Calculations on MnPtNi2 in R-3m, rhombohedral with PET-OMat-S (machine-learned potential) (remark: not the ground state) yield a single-crystal elastic constant C44 of 60.28 GPa, a νH of 0.303, a speed of sound (longitudinal, polycrystalline) of 4.572 km/s, a transverse sound velocity vt of the polycrystalline aggregate of 2.429 km/s and a Debye temperature from elastic constants of 345.0 K.

Calculations on SnSiO4 in P-421m, tetragonal with MACE-MPA-0 (machine-learned potential) yield a single-crystal elastic constant C44 of 129.3 GPa.

Calculations on NbAs in I41md, tetragonal with DFT-PBE yield a single-crystal elastic constant C44 of 64.86 GPa.

Calculations on CdMg7 in P-6m2, hexagonal with PET-OMat-S (machine-learned potential) yield a single-crystal elastic constant C44 of 19.13 GPa, a νH of 0.260, a speed of sound (longitudinal, polycrystalline) of 4.817 km/s, a transverse sound velocity vt of the polycrystalline aggregate of 2.742 km/s and a Debye temperature from elastic constants of 322.5 K.

With DFT-PBE, we obtain for NbP in I41md, tetragonal a single-crystal elastic constant C44 of 97.64 GPa, a νH of 0.267, a speed of sound (longitudinal, polycrystalline) of 7.140 km/s, a transverse sound velocity vt of the polycrystalline aggregate of 4.026 km/s and a Debye temperature from elastic constants of 529.4 K. Measurements on NbP (I41md) find a C44 of 109 GPa (tetragonal non-centrosymmetric, single crystal, 77 K, ultrasound pulse-echo).

With SevenNet-l3i5 (machine-learned potential), we obtain for Co4SiGe3 in R3, rhombohedral a single-crystal elastic constant C44 of 45.28 GPa, a νH of 0.348, a speed of sound (longitudinal, polycrystalline) of 5.381 km/s, a transverse sound velocity vt of the polycrystalline aggregate of 2.596 km/s and a Debye temperature from elastic constants of 378.6 K.

Calculations on YInGa2O6 in P-3m1, trigonal with MACE-MPA-0 (machine-learned potential) yield a single-crystal elastic constant C44 of 98.15 GPa, a νH of 0.312, a speed of sound (longitudinal, polycrystalline) of 6.566 km/s, a transverse sound velocity vt of the polycrystalline aggregate of 3.429 km/s and a Debye temperature from elastic constants of 493.7 K.

With PET-OMat-S (machine-learned potential), we obtain for PbSi3CGe3 in R3m, rhombohedral a single-crystal elastic constant C44 of 31.95 GPa, a νH of 0.323, a speed of sound (longitudinal, polycrystalline) of 4.628 km/s, a transverse sound velocity vt of the polycrystalline aggregate of 2.367 km/s and a Debye temperature from elastic constants of 287.9 K.

With PET-OMAD-S+D3(BJ) (machine-learned potential), we obtain for BaNa2S2 in P-3m1 a single-crystal elastic constant C44 of 25.18 GPa, a νH of 0.274, a speed of sound (longitudinal, polycrystalline) of 4.576 km/s, a transverse sound velocity vt of the polycrystalline aggregate of 2.554 km/s and a Debye temperature from elastic constants of 288.5 K.

Calculations on t-Te with PBEsol+D3 (remark: doubtful) yield a single-crystal elastic constant C44 of 61.29 GPa, a νH of 0.238, a speed of sound (longitudinal, polycrystalline) of 3.632 km/s, a transverse sound velocity vt of the polycrystalline aggregate of 2.128 km/s and a Debye temperature from elastic constants of 222.1 K. In experiments on it, the C44 is 31.8 GPa (single crystal), the Poisson's ratio is 0.33 (hexagonal), the longitudinal speed of sound is 2610 m/s, the transverse speed of sound is 1.41 km/s (polycrystal, 98% dense, ultrasonic pulse-echo) and the Debye temperature is 153 K (low-temperature value).

Calculations on MoCo2Al in P4/mmm, tetragonal with SevenNet-0 (machine-learned potential) yield a single-crystal elastic constant C44 of 39.40 GPa, a νH of 0.368, a speed of sound (longitudinal, polycrystalline) of 4.867 km/s, a transverse sound velocity vt of the polycrystalline aggregate of 2.222 km/s and a Debye temperature from elastic constants of 323.1 K.

With PBE+D3(BJ), we obtain for Sb2Te3 in R-3m, rhombohedral a single-crystal elastic constant C44 of 38.17 GPa, a νH of 0.239, a speed of sound (longitudinal, polycrystalline) of 3.375 km/s, a transverse sound velocity vt of the polycrystalline aggregate of 1.977 km/s and a Debye temperature from elastic constants of 206.8 K. Experiment gives it a longitudinal speed of sound of 2900 m/s, or 2.9 km/s (bulk reference value), a transverse speed of sound of 1.75 km/s (polycrystal, 300 K, resonant ultrasound) and a Debye temperature of 162 K.

With PET-OMat-S (machine-learned potential), we obtain for Li2PdH4 in I4/mmm a single-crystal elastic constant C44 of 8.15 GPa, a νH of 0.278, a speed of sound (longitudinal, polycrystalline) of 4.133 km/s, a transverse sound velocity vt of the polycrystalline aggregate of 2.293 km/s and a Debye temperature from elastic constants of 361.5 K.

With MACE-MPA-0 (machine-learned potential), we obtain for Zn2Hg2S3Se in R3m, rhombohedral a single-crystal elastic constant C44 of 17.22 GPa, a νH of 0.335, a speed of sound (longitudinal, polycrystalline) of 3.672 km/s, a transverse sound velocity vt of the polycrystalline aggregate of 1.829 km/s and a Debye temperature from elastic constants of 210.6 K.

Calculations on Ta3Nb4TiC4 in P3m1, trigonal with MACE-MPA-0 (machine-learned potential) yield a single-crystal elastic constant C44 of 64.23 GPa.

Calculations on YInN2 in P4/mmm, tetragonal (P = 3 GPa) with DFT-PBE yield a single-crystal elastic constant C44 of 105.9 GPa.

With MACE-MPA-0 (machine-learned potential), we obtain for Li2Cr3NbO8 in R-3m, rhombohedral (remark: not the ground state) a single-crystal elastic constant C44 of 40.78 GPa, a νH of 0.314, a speed of sound (longitudinal, polycrystalline) of 6.230 km/s, a transverse sound velocity vt of the polycrystalline aggregate of 3.247 km/s and a Debye temperature from elastic constants of 485.7 K.

With Stillinger-Weber (force field), we obtain for Hg5SSe4 in I-4m2 a single-crystal elastic constant C44 of 23.86 GPa, a νH of 0.339, a speed of sound (longitudinal, polycrystalline) of 3.148 km/s, a transverse sound velocity vt of the polycrystalline aggregate of 1.555 km/s and a Debye temperature from elastic constants of 172.2 K.

Calculations on Fe3Pt2Ni3 in P4mm, tetragonal with MACE-MPA-0 (machine-learned potential) yield a single-crystal elastic constant C44 of 115.7 GPa.

With SevenNet-0 (machine-learned potential), we obtain for RuNiSi4 in P4/mmm, tetragonal a single-crystal elastic constant C44 of 20.29 GPa.

Calculations on LuNi2Ga2C in I4/mmm, tetragonal with SevenNet-0 (machine-learned potential) yield a single-crystal elastic constant C44 of 37.67 GPa and a νH of 0.356.

Calculations on Mo3Fe3Ga2C2 in P-4m2, tetragonal with MACE-MPA-0 (machine-learned potential) yield a single-crystal elastic constant C44 of 77.85 GPa.

Calculations on K3VBi2O9 in P4/mmm with PET-OMat-S (machine-learned potential) yield a single-crystal elastic constant C44 of 55.06 GPa, a νH of 0.145, a speed of sound (longitudinal, polycrystalline) of 5.419 km/s, a transverse sound velocity vt of the polycrystalline aggregate of 3.492 km/s and a Debye temperature from elastic constants of 467.8 K.

With SevenNet-0 (machine-learned potential), we obtain for NiCoPd in P3m1, trigonal a single-crystal elastic constant C44 of 48.87 GPa, a νH of 0.367, a speed of sound (longitudinal, polycrystalline) of 5.353 km/s, a transverse sound velocity vt of the polycrystalline aggregate of 2.452 km/s and a Debye temperature from elastic constants of 353.1 K.

With EAM (force field), we obtain for Fe4PtNi3 in P4/mmm a single-crystal elastic constant C44 of 96.81 GPa, a νH of 0.358, a speed of sound (longitudinal, polycrystalline) of 4.506 km/s, a transverse sound velocity vt of the polycrystalline aggregate of 2.118 km/s and a Debye temperature from elastic constants of 314.5 K.

With PET-OMat-S (machine-learned potential), we obtain for HfMn5O6 in P-6, hexagonal (remark: not the ground state) a single-crystal elastic constant C44 of 24.97 GPa, a νH of 0.376, a speed of sound (longitudinal, polycrystalline) of 5.225 km/s, a transverse sound velocity vt of the polycrystalline aggregate of 2.333 km/s and a Debye temperature from elastic constants of 337.6 K.

With PET-MAD-S 1.6 (machine-learned potential), we obtain for CdZnCl4 in I-4, tetragonal a single-crystal elastic constant C44 of 7.46 GPa.

Calculations on Fe9Co5Ni2 in P4/mmm, tetragonal with MEAM (force field) yield a single-crystal elastic constant C44 of 143.1 GPa, a νH of 0.351, a speed of sound (longitudinal, polycrystalline) of 5.981 km/s, a transverse sound velocity vt of the polycrystalline aggregate of 2.862 km/s and a Debye temperature from elastic constants of 423.3 K.

With PET-MAD-S 1.6 (machine-learned potential), we obtain for MgY2GeS6 in P-6m2, hexagonal a single-crystal elastic constant C44 of 17.35 GPa.

With MACE-MPA-0 (machine-learned potential), we obtain for InGa2BSb4 in P3m1 a single-crystal elastic constant C44 of 20.28 GPa, a νH of 0.308, a hardness (Vickers, empirical estimate) of 3.447 GPa, a speed of sound (longitudinal, polycrystalline) of 3.864 km/s, a transverse sound velocity vt of the polycrystalline aggregate of 2.035 km/s and a Debye temperature from elastic constants of 222.3 K.

Calculations on body-centered cubic K with optB88-vdW yield a single-crystal elastic constant C44 of 2.62 GPa and a νH of 0.389. When it is measured, the C44 is 1.9 GPa and the Poisson's ratio is 0.35 (bcc, 298 K, annealed).

With DFT-PBEsol, we obtain for MgCd2ZnO4 in P3m1, trigonal a single-crystal elastic constant C44 of 19.01 GPa.